We ran MACE-MPA-0 (machine-learned potential) on indium gallium aluminum oxide (InGa2AlO6) [No. 146] (ε_[1-100] = -1.5%, uniaxial) and found that its elastic strain energy is 1.797 meV per atom and its uniaxial stress σ (positive in tension) is -3.720 GPa.

We ran GGA-PBEsol on vanadium zirconium tantalum silicide (VZr2TaSi4) [No. 47] and found that its crystallographic density Dx is 6.957 g/cc, its mean distance to the closest neighbouring atom is 2.590 Å, its a-axis lattice constant is 3.654 Å, its b-axis length is 4.541 Å, its c-axis lattice parameter is 7.577 Å and its average V-site bond length (4 nearest neighbors) is 2.523 Å.

In the lab, unstrained MoTe2 (P63/mmc) shows a smallest direct gap of 1.03 eV (room-temperature photoluminescence). When 2H-molybdenum ditelluride [No. 194] (uniaxially strained by +3.6% along [1-100], zero transverse strain) is calculated with HSE06@PBE, the computed min. direct gap is 1.289 eV.

We ran GGA-PBE on InBSb2 [No. 115] ((001)-plane biaxial strain: -2%) and found that its lowest optical-branch frequency at the BZ center (negative for an imaginary mode) is 41.32 cm^-1.

We ran PET-OMAD-S+D3(BJ) (machine-learned potential) on indium gallium selenide (In5Ga3Se8) [No. 156] and found that its arithmetic mean of the Voigt and Reuss shear moduli is 18.95 GPa, its VRH-averaged elastic modulus E is 48.53 GPa, its elastic stiffness constant C11 is 77.43 GPa, its elastic stiffness constant C12 is 29.69 GPa, its elastic stiffness constant C13 is 17.68 GPa and its elastic stiffness constant C33 is 55.21 GPa.

We ran GGA-PBE on Al2PAs [P-4m2] (+4.5% shear strain between [100] and [001]) and found that its low-frequency dielectric constant is 11.0.

We ran HSE06 hybrid DFT on scandium aluminum nitride (ScAl5N6) [No. 156] and found that its computed VBM–CBM gap is 4.34 eV.

When hafnium ruthenium aluminum nitride (HfRu3AlN3) [No. 187] (using the HfTi3AlN3 cell parameters) is calculated with GGA-PBEsol, the near-Fermi-level density of states (DOS, window half-width ≈ 0.4 eV) is 0.461 states/eV per atom.

We ran PET-OMAD-S+D3(BJ) (machine-learned potential) on GeSi2O6 [C2] (-2.4% uniaxial strain along [001]) and found that its V/N is 12.4 Å³/atom.

When LiCa4GaAs4 [Cm] is calculated with rSCAN (remark: doubtful: it includes the strain energy of another functional's geometry), the enthalpy of formation is -1.17 eV atom⁻¹.

We ran r2SCAN+SOC on lithium strontium tantalum sulfide (Li2SrTa2S7) [No. 139] and found that its computed VBM–CBM gap is 0.00 eV.

When rhombohedral trinickel diselenide [No. 155] ((0001)-plane biaxial strain: -1.5%) is calculated with DFT-LDA (remark: without LO-TO splitting), the highest optical phonon frequency at Γ is 307 cm^-1.

When SiCN2H5BrCl2 [Pmm2] (at 2 GPa) is calculated with DFT-LDA, the CBM effective mass is 0.25 m_e.

When BaTiO2S [No. 25] ((010)-plane biaxial strain: -0.8%) is calculated with GGA-PBEsol, the computed VBM–CBM gap is 1.50 eV.

We ran HSE06@PBE on magnesium zinc selenide (MgZnSe2) [No. 8] (ε_[001] = -2.4%, uniaxial) and found that its computed VBM–CBM gap is 2.77 eV.

When MgAl3 intermetallic [No. 65] ((001)-plane biaxial strain: +3%) is calculated with MACE-MPA-0 (machine-learned potential) (remark: without LO-TO splitting), the highest optical phonon frequency at Γ is 261 cm^-1.

We ran GGA-PBEsol on Pt8Ge3Si5 [No. 6] ((001)-plane biaxial strain: +0.5%) and found that its V/N is 15.5 Å³/atom.

When tantalum niobium tungsten boride (Ta2Nb2WB5) [No. 166] is calculated with PW91, the near-Fermi-level density of states (DOS, window half-width ≈ 0.2 eV) is 0.251 states/eV per atom.

We ran DFT-LDA on strontium cadmium iridium oxide (Sr3CdIrO6) [No. 167] ((0001)-plane biaxial strain: +1.6%) and found that its largest local magnetic moment (spin contribution) is 0.341 Bohr magnetons and its average in-plane stress (σxx + σyy)/2 (tensile > 0) is 3.421 GPa.

When hafnium titanium nitride (Hf2Ti3N5) [No. 139] is calculated with GGA-PBE, the V/N is 10.6 Å³/atom.

When rubidium magnesium zinc fluoride (Rb2MgZnF6) [No. 123] is calculated with GGA-PBEsol (remark: doubtful), the hole effective mass (harmonic mean over directions) is 1.171 m_e.

We ran PBE+D3(BJ) on trigonal Te [P3121] (+3% uniaxial strain along [1-100]) and found that its strain averaged over the two transverse directions is -0.776 %.

In the lab, Au (Fm-3m) shows a bulk modulus of 173.2 GPa (fcc, 293 K). When gold [No. 225] is calculated with GGA-PBE, the incompressibility is 141 GPa.

We ran RPBE on tungsten molybdenum silicide (WMoSi4) [No. 12] (uniaxially strained by +2% along [100], zero transverse strain) and found that its computed VBM–CBM gap is 0.00 eV.

When Y2ScBN4 [No. 8] is calculated with GGA-PBEsol, the aggregate shear-wave velocity VS is 2.381 km s⁻¹ and the elastic Debye temperature θD is 321.3 K.

When K2PO3F [Pnma] (+2.4% uniaxial strain along [100]) is calculated with r2SCAN meta-GGA, the first-shell P bond distance (max.) is 1.653 Å and the strain averaged over the two transverse directions is -0.510 %.

When AgTaS3 [R3c] is calculated with PET-OMAD-S+D3(BJ) (machine-learned potential), the lowest optical-branch frequency at the BZ center (negative for an imaginary mode) is 38.58 cm^-1.

We ran GGA-PBE on CoAuIn2 [Cmmm] (+2% biaxial strain in the (100) plane) (remark: doubtful) and found that its largest local magnetic moment (spin contribution) is 1.385 Bohr magnetons.

When magnesium zirconium titanium oxide (Mg2ZrTiO6) [No. 123] is calculated with GGA-PBEsol, the CBM effective mass is 0.27 m_e.

We ran SevenNet-0 (machine-learned potential) on InGaScAlS6 [No. 146] and found that its lowest optical-branch frequency at the BZ center (negative for an imaginary mode) is 61.27 cm^-1.

We ran GGA-PBE on erbium cobalt germanide (Er2Co3Ge5) [No. 15] and found that its a-axis lattice constant is 11.00 Å, its b-axis length is 11.77 Å, its c-axis lattice parameter is 5.711 Å and its lattice parameter β (conventional cell) is 119.1 °.

When tin tungsten oxide (SnWO5) [No. 8] (external pressure of 10 GPa) is calculated with GGA-PBEsol (remark: doubtful), the hole effective mass (harmonic mean over directions) is 5.006 m_e.